Calculated properties

Task: estimate the hybrid DFT (HSE06) result for kyanite-type Al₂GeO₅.
Answer: theoretical energy gap 6.08 eV

Q: What does HSE06+D3 give for gold aluminum tin telluride (AuAlSnTe₄) [I4̄, tetragonal]?
A: The atomic volume is 30.5 Å^3/atom.

Task: estimate the DFT (r2SCAN) result for CdIn2GeN4 [Pmn21] (temperature: 300).
Answer: κ_ph ∥ c (300 K, BTE, r2SCAN) 30.53 W/m·K

Q: What does DFT (r2SCAN) give for lithium praseodymium iron oxide (LiPr₂FeO₆) [P2₁/c, monoclinic]?
A: The atomic volume is 11.1 Å^3/atom.

Q: What does hybrid DFT (HSE06) give for SnCa₄Sr₂GeS₈ [Cm, monoclinic]?
A: The theoretical energy gap is 1.51 eV.

Q: What does Boltzmann equation in r2SCAN give for Ag2GaBO4 [I-4]?
A: The fractional contribution of intermode tunnelling to κ_ph at T = 300 K from the phonon Boltzmann equation in r2SCAN is 19.92 %, the max-to-min anisotropy ratio of the phonon thermal conductivity at 300 K from r²SCAN BTE calculations is 1.31, the smallest principal value of the lattice thermal conductivity tensor at 300 K from the Boltzmann transport equation with r²SCAN is 1.22 W/m·K, the mean phonon Γ/ω at 300 K (r2SCAN BTE) is 5.02 % and the average lattice thermal conductivity at 300 K from the Boltzmann transport equation with r2SCAN is 1.47 W/m·K.

Task: estimate the r2SCANh result for NaNbO2F2 [P21].
Answer: net magnetization 0.00 μB/atom

Task: estimate the Boltzmann equation in r2SCAN result for barium strontium indium germanide (BaSr₃In₈Ge₁₅) [R3, rhombohedral] (temperature: 300).
Answer: average lattice thermal conductivity at 300 K from the Boltzmann transport equation with r2SCAN 0.27 W/m·K, smallest principal value of the lattice thermal conductivity tensor at 300 K from the Boltzmann transport equation with r²SCAN 0.26 W/m·K, max-to-min anisotropy ratio of the phonon thermal conductivity at 300 K from r²SCAN BTE calculations 1.16, mean phonon Γ/ω at 300 K (r2SCAN BTE) 5.93 % and fractional contribution of intermode tunnelling to κ_ph at T = 300 K from the phonon Boltzmann equation in r2SCAN 72.59 %

Q: What does DFT (r2SCAN) give for magnesium zirconium nitride (Mg₃Zr₁₂N₁₆) [R3̄m, rhombohedral]?
A: The polarised reflectance contrast ΔR at 633 nm is 22 points, the mean interband contribution to Im ε between 800 and 2500 nm is 9.7, the mean absorption cross section per unit volume of a small sphere in water at wavelengths from 700 to 1350 nm is 6.1 μm² per μm³ and the mean absorption cross section per unit volume of a small sphere in water at wavelengths from 400 to 700 nm is 12.3 μm² per μm³.

Q: What does DFT (r2SCAN) give for TaSiAs [P4/nmm]?
A: The atomic volume is 16.1 Å^3/atom.
When it is measured, the volume is 16.03 Å³/atom (diffraction).

Q: What does r2SCAN+rVV10 give for SnGeTe2 [R3m]?
A: The theoretical energy gap is 0.26 eV.

Q: What does DFT (r2SCAN) give for the K-Sr-Bi compound K₆SrBi [P4/nmm, tetragonal] (wavelength: 633, thickness: 10)?
A: The smallest eigenvalue of the plasma frequency tensor is 0.54 eV, the intermediate-to-maximum principal plasma frequency ratio is 1, the photon-energy span of the optically clear window above the lowest-lying plasmon mode is 0.00 eV, the 633 nm reflectivity is 21 %, the −ε_1/ε_2 at 633 nm is 0.15 and the CIELAB lightness is 44.